Computed values

monoclinic GaTe (C2/m, no. 12), cell and ions relaxed in r2SCAN+rVV10 / mTASK / theoretical Eg 1.9 eV [measured: band gap = 1.65 eV (micro-photoluminescence)]
D022 TiAl3 (I4/mmm) / vdW-DF-cx / a-axis lattice constant 3.828 angstrom / cell parameter along the c axis 8.580 angstrom [measured: a = 3.848, c = 8.596 Å]
rock salt CaTe (Fm3̄m, no. 225) / GGA-PBE / C33 82.3 GPa / C44 18.5 GPa / C66 18.5 GPa
mullite-type BiMn₂O₅, structure relaxed at the r²SCAN level / HSE (remark: on the structure from r²SCAN) / electronic contribution to the dielectric constant 6.34
Ca₂Fe₂O₅ (Pnma, no. 62) / vdW-DF3-opt2 (remark: in its own antiferromagnetic order) / net magnetic moment μ 0.0 Bohr magnetons per atom
CdI2-type FeI₂, geometry from r2SCAN+U with rVV10 dispersion / HISS / theoretical Eg 3.2 eV
trigonal Se / HSE06+D3 / theoretical Eg^dir 1.70 eV [measured: smallest direct gap = 1.95 eV (at an unstated temperature)]
NiCr2O4 (Fd-3m) / r²SCAN+U / atomic volume 10 Å^3/atom [measured: volume = 10.24 Å³/atom (302 K, diffraction)]
C15 ScNi₂ / r²SCAN+D3 / a-axis lattice constant 6.809 angstrom [measured: a = 6.926 Å (C15 Cu2Mg type)]
rock-salt CaSe (Fm-3m) / r²SCAN+D4 / zone-center transverse-optic mode frequency ωTO 183 1/cm [measured: zone-centre TO phonon = 168 cm⁻¹]
Ba5Nb4O15 (P-3m1) / revPBE+D3 / atomic volume 14 Å^3/atom [measured: volume = 14.28 Å³/atom (298 K, diffraction)]
Rb₂ZrF₆ (P3̄m1, no. 164) / PBE0 (remark: the highest polar mode's) / zone-center transverse-optic mode frequency ωTO 494 1/cm